Computed values

| Compound | Symmetry | Case | measured | Functional | Remark | Magnetization M [μB/atom] |
|---|---|---|---|---|---|---|
| AuNi4In3 | P-6m2 | - | - | DFT-r2SCAN | - | 0.30 |
| beta-titanium(III) bromide | P6₃/mcm | +2.4% biaxial strain in the (0001) plane | - | PBE+D3(BJ) | - | 0.06 |
| Fe2PtNi | Pmmm | +0.8% biaxial strain in the (010) plane | - | DFT-PBEsol | - | 1.60 |
| MnFePd6 | P4/mmm | on the lattice of MnFeNi6 | - | PW91 | - | 1.00 |
| Fe₃Y | R3̄m | -2.4% biaxial strain in the (0001) plane, other dimensions held | Fe3Y (R-3m): net moment 1.33 μB/atom (at 2 K, by SQUID magnetometry, on a polycrystal) | DFT-PBE | - | 1.26 |
| VHfO₄ | Cmmm | +1.6% uniaxial strain along [100], other dimensions held | - | DFT-PBE | - | 0.17 |
| CuNaRbBr₄ | I4̄m2 | - | - | DFT-PBEsol | - | 0.05 |
| copper cobalt tin selenide | C2 | +3% biaxial strain in the (001) plane | - | DFT-HSE06 | - | 0.00 |
| CoFe₂MnB₂ | Cm | +1.6% biaxial strain in the (001) plane | - | DFT-r2SCAN | - | 1.54 |
| V₂InTlO₈ | P1̄ | - | - | PBE+U | - | 0.00 |
| CrLaSi₂O₇ | Cmme | - | - | DFT-r2SCAN | - | 0.27 |
| Cu₂Ir₂RhCo | Pmm2 | - | - | DFT-PBEsol | - | 0.35 |
| Mg2FeAs2O8 | P21/c | - | - | DFT-r2SCAN | - | 0.31 |
| NaBaCrO3 | Cmce | - | - | DFT-r2SCAN | - | 0.00 |
| Ni₇Co₂Fe₃ | Pmm2 | - | - | DFT-PBEsol | - | 1.31 |
| fcc chromium(II) hydride | - | - | - | DFT (LDA) | not the ground state; doubtful | 0.00 |
| Ni₃Fe₂ | R3̄m | +1.5% biaxial strain in the (0001) plane | unstrained Fe0.4Ni0.6 (alloy, Fm-3m): saturation moment per atom 1.45 μB | DFT-PBEsol | doubtful | 1.37 |
| CrZr₂Ta₃N₆ | P3m1 | - | - | LAK | - | 0.22 |
| Mo3NbO8 | P2/m | - | - | DFT-PBE | - | 0.57 |
| NbV₂TiO₈ | Cmmm | - | - | DFT-PBEsol | - | 0.25 |
| Rh₁₁Fe₂OsC₆ | Cm | - | - | DFT-PBE | - | 0.23 |
| CrLi₂O₃ | Cc | - | - | HSEsol | - | 0.33 |
| CuCrAsI | R3m | +3% biaxial strain in the (0001) plane | - | DFT-PBE | - | 0.75 |
| PtVSi | F4̄3m | on the lattice of VNiSi | - | DFT-PBEsol | - | 0.24 |
| Mn2SeTe | P-6m2 | +1% biaxial strain in the (11-20) plane | - | BLYP | - | 0.00 |
| Pb₂SnFe₆Si₃ | P3m1 | on the lattice of Fe6SnGe2Si3 | - | DFT-PBEsol | - | 0.52 |
| cubic tetranickel nitride | - | -1% biaxial strain in the (110) plane | - | DFT-PBE | - | 0.35 |
| B2 TiCo | Pm3̄m | - | - | DFT-PBEsol | - | 0.40 |
| V₂Si₃C₃Sn₂ | P3m1 | - | - | WC | - | 0.47 |
| LiAsCr₄O₈ | I4̄m2 | +1% biaxial strain in the (001) plane, other dimensions held | - | DFT-PBEsol | - | 0.00 |
| L21 AlFe₂Mn | - | - | saturation moment per atom 0.395 μB (magnetization) | DFT (LDA) | not the ground state | 0.51 |
| PbGeMo2Te6 | R3 | +3% biaxial strain in the (0001) plane, other dimensions held | - | rev-vdW-DF2 | - | 0.41 |